First-principles data

compound	symmetry	case	functional	remark	result	experiment
V4Mo3Co	P4/mmm	-	PET-OMat-S (machine-learned potential)	-	volume 13.9 Å³ per atom	-
Sr2PI	R-3m	-	HSE06 hybrid DFT	-	elastic Debye temperature 219.9 K	-
C6H2Cl2O4	P21/c	-2% biaxial strain in the (001) plane	r2SCAN+D3(BJ)	-	electron effective mass 2.69 electron masses	-
PtMo2Se2Te4	P-6m2	+1% biaxial strain in the (0001) plane	r2SCAN+rVV10	-	volume 25.7 Å³ per atom	-
NaLiZnS2	P3m1	-	r2SCAN+rVV10	-	computed band gap 2.48 eV	NaLiZnS2 (alloy, P-3m1): band gap = 3.41 eV (UV-Vis transmission)
Fe7Co9	I4/mmm	-	DFT (PBEsol)	doubtful	volume 10.2 Å³ per atom	-
TiSn3O8	Immm	+1% biaxial strain in the (001) plane	DFT (PBEsol)	-	hole mass (harmonic mean over directions) 1.562 m_e; energy relative to the unstrained cell 3.469 meV/atom; mean in-plane stress, positive in tension 5.015 GPa	-
Mn5Co6In	Cmmm	-	DFT (PBEsol)	doubtful	density of states within about 0.4 eV of the Fermi level 0.762 states/eV per atom	-
Sc2Ni3MnGe4	P-4m2	on the lattice of Y2Ni3MnGe4	DFT-LDA	-	density of states within about 0.2 eV of the Fermi level 0.642 states/eV per atom; spin polarisation near the Fermi level 3.64 %; largest spin moment on one atom 2.118 μB	-
NaNbS2	P-6m2	-	HSE06 hybrid DFT	-	elastic constant C33 159.9 GPa; elastic constant C44 31.27 GPa; Poisson's ratio (Hill average) 0.260; longitudinal speed of sound in a polycrystal 5.953 km/s; transverse speed of sound in a polycrystal 3.391 km/s; elastic Debye temperature 430.2 K	-
Pt4NiAg	P4/mmm	spins ferromagnetic	LAK	-	magnetic moment 0.33 μB per atom	-
Mg5ZnS4Te2	P3m1	-	DFT (PBEsol)	-	bulk modulus 50 GPa	-
Ba2PtO2F2	I4/mmm	-	SevenNet-l3i5 (machine-learned potential)	-	shear modulus (Hill average) 34.97 GPa; Young's modulus (Hill average) 92.04 GPa; elastic constant C11 152.9 GPa; elastic constant C12 90.72 GPa; elastic constant C13 45.00 GPa; elastic constant C33 110.2 GPa	-
La2BiTe	Cmme	-	WC	-	density of states within about 0.4 eV of the Fermi level 0.524 states/eV per atom	-
Sc6AsP2Sb3	C2/m	-1.5% biaxial strain in the (010) plane, other dimensions held	HSE12s+SOC	-	computed band gap 0.00 eV	-
scandium trifluoride	P63/mmc	on the lattice of YF3	HSE06 hybrid DFT	doubtful	electron effective mass 4.51 electron masses	-
NaCdI3	R-3	+2% biaxial strain in the (0001) plane, other dimensions held	r2SCAN meta-GGA	-	electron effective mass 0.32 electron masses	-
CoPt2Cu2	P-3m1	-	MACE-MPA-0 (machine-learned potential)	-	lowest optical phonon at the zone centre (negative if imaginary) 50.75 cm⁻¹	-
Ni2In-type calcium dihydride	P63/mmc	started as Cmcm	r2SCAN meta-GGA	-	median energy of the optical transitions 5.768 eV; energy relative to the P63/mmc structure 0.00 meV/atom	-
RbHg4P3	R-3m	-	HSE06 hybrid DFT	-	density of states within about 0.2 eV of the Fermi level 0.047 states/eV per atom	-
SnHgZn2S4	I-42m	-	WC	doubtful: it includes the strain energy of another functional's geometry	formation energy -0.44 eV per atom	-
Sc4SbTe3S	Cm	-	HSE06 hybrid DFT	doubtful: it includes the strain energy of another functional's geometry	formation energy -1.49 eV per atom	-
Ti2Rh2ZnGa	C2/m	-	MACE-MPA-0 (machine-learned potential)	-	bulk modulus 160 GPa	-
rutile VO2	P42/mnm	spins parallel	DFT (PBEsol)	-	magnetic moment 0.33 μB per atom	-